Formula  Symmetry  Case  Functional  Remark  Result  experimental value
spinel zinc indate  -  -  DFT (r2SCAN)  without LO-TO splitting  highest Γ-point phonon frequency 595 cm⁻¹  -
CaNi4Ga2  P42/mnm  -  DFT (r2SCAN)  -  average volume per atom 14.0 Å^3/atom  -
TiPtAl  P6<sub>3</sub>/mmc  -  DFT (PBEsol)  -  ρ 9.96 g/cc; E<sub>hull</sub> (compound itself excluded from the hull) -55 meV atom⁻¹; density of states at the Fermi level 0.68 per eV per atom  -
MoGe63  P-43m  -  DFT (r2SCAN)  -  maximum atomic magnetic moment μ<sub>max</sub> 1.38 μB; saturation magnetization 0.00 T; lowest energy among non-FM spin configurations, referenced to FM -4 meV per magnetic atom  -
Ca<sub>2</sub>LaTaO<sub>6</sub>  Pc  -  DFT (r2SCAN)  -  heat of formation -3.46 eV atom⁻¹  -
rock-salt muriate of potash  Fm-3m  (100)-oriented surface  band alignment in G0W0 (on r²SCAN's bands)  -  G0W0 ionization potential of the most stable surface 8.85 eV; EA (G0W0) 0.25 eV  KCl (Fm-3m): ionisation energy = 8.72 eV (photoelectric threshold), electron affinity = 0.413 eV
K<sub>2</sub>CuVSe<sub>4</sub>  Fddd  -  hybrid DFT (HSE06)  -  calculated band gap 1.93 eV  -
Sc<sub>2</sub>Ta<sub>3</sub>Ge<sub>4</sub>  P2<sub>1</sub>/c  (100)-oriented surface  DFT (r2SCAN)  -  γ<sub>surf</sub> 1.61 J/m^2  -
Sr3LaNb3O12  R3  -  DFT (r2SCAN)  -  calculated E<sub>g</sub> (direct) 3.84 eV  -
Ca<sub>2</sub>AlF<sub>7</sub>  Pnma  -  a calculation of Ce³⁺'s light (PBEsol ΔSCF and a learned potential's force constants)  -  width of each of the two Ce³⁺ emission bands at room temperature 142 meV  -
Zr<sub>4</sub>GaC<sub>2</sub>  P6<sub>3</sub>/mmc  -  r²SCAN+rVV10  -  average volume per atom 17.0 Å^3/atom  -
Ni<sub>2</sub>ZnSi  Fm-3m  -  DFT (r2SCAN)  -  ρ 7.87 g/cc; E<sub>hull</sub> (compound itself excluded from the hull) 59 meV atom⁻¹; energy of cohesion 4.23 eV atom⁻¹; density of states at the Fermi level 0.40 per eV per atom  -
Mg32TaNb15O72  P3  -  DFT (r2SCAN)  -  average volume per atom 10.8 Å^3/atom  -
Mn<sub>3</sub>Co<sub>4</sub>Ge  I4/mmm  neutral vacant Co site (Va<sub>Co</sub>), μ_Co at the Co-rich limit  DFT (r2SCAN)  -  E<sub>form</sub> 1.84 eV  -
In<sub>31</sub>GeN<sub>32</sub>  Pm-3m  -  DFT (r2SCAN)  -  ρ 8.41 g/cc; E<sub>hull</sub> (compound itself excluded from the hull) 191 meV atom⁻¹; energy of cohesion 3.53 eV atom⁻¹; density of states at the Fermi level 0.04 per eV per atom  -
Sillén X1 phase BaBiO<sub>2</sub>Br  -  -  DFT (r2SCAN)  -  ρ 6.51 g/cc; E<sub>hull</sub> (compound itself excluded from the hull) -70 meV atom⁻¹; energy of cohesion 4.41 eV atom⁻¹  -
Y5S7  C2/m  (101) surface  r²SCAN+rVV10  -  γ<sub>surf</sub> 0.86 J/m^2  -
Zn<sub>2</sub>BeO<sub>3</sub>  Cmc2<sub>1</sub>  (110)-oriented surface  DFT (r2SCAN)  -  γ<sub>surf</sub> 1.26 J/m^2  -
TiGeO<sub>4</sub>  F-43m  -  DFT (r2SCAN)  -  bulk modulus B<sub>0</sub> 108 GPa  -
LiMgPtAl  F-43m  (331)-oriented surface  DFT (r2SCAN)  -  γ<sub>surf</sub> 1.18 J/m^2  -
Fe<sub>7</sub>Ni<sub>3</sub>  P4/mmm  (105)-oriented surface  DFT (r2SCAN)  -  γ<sub>surf</sub> 2.39 J/m^2  -
weberite-type La<sub>3</sub>TaO<sub>7</sub>  -  interstitial Cu atom (Cu<sub>i</sub>)  DFT (r2SCAN)  -  E<sub>bind</sub> (single Cu interstitial) -3.36 eV; relaxation volume of one Cu interstitial 7.6 Å³; ΔM<sub>tot</sub> of the cell on adding one Cu atom 1 μB  -
Sr<sub>2</sub>Pt  R-3m  -  optB86b-vdW  -  sliding barrier ΔE<sub>slide</sub> 2.88 meV/Å^2; interlayer sliding barrier (at the harder gap if there are two) 2.88 meV/Å^2  -
Au<sub>2</sub>Sb<sub>3</sub>  R-3m  -  r²SCAN+rVV10  -  calculated band gap 0.00 eV  -
MoPt<sub>3</sub>Si<sub>4</sub>  Pnma  dilute As solute  DFT (r2SCAN)  -  As solution enthalpy 0.40 eV; heat of solution of arsenic at its solubility limit 0.83 eV; ΔV<sub>rel</sub>(As) 2.8 Å³  -
Ag<sub>8</sub>Al<sub>7</sub>MoO<sub>16</sub>  P-3m1  -  DFT (r2SCAN)  -  magnetic moment per atom 0.00 μB per atom  -
Cr<sub>3</sub>Nb<sub>5</sub>Se<sub>20</sub>  Pm  -  r²SCAN+rVV10  -  average volume per atom 22.0 Å^3/atom  -
KTaO3  Pm-3m  (100) surface  r²SCAN+rVV10  may be polar  γ<sub>surf</sub> 1.76 J/m^2  -
Y<sub>6</sub>GaS<sub>5</sub>  C2/m  (131)-oriented surface  r²SCAN+rVV10  -  work function φ 2.73 eV  -
TiVTc<sub>2</sub>  Fm-3m  (111)-oriented surface  DFT (r2SCAN)  -  γ<sub>surf</sub> 3.18 J/m^2  -
CaIr<sub>4</sub>Zn<sub>8</sub>  I4/mmm  -  DFT (r2SCAN)  -  shear elastic modulus 62 GPa; Young's modulus 161 GPa  -
MgFe<sub>2</sub>PdO<sub>6</sub>  R3  -  r²SCAN+U  -  shear elastic modulus 90 GPa; Young's modulus 234 GPa  -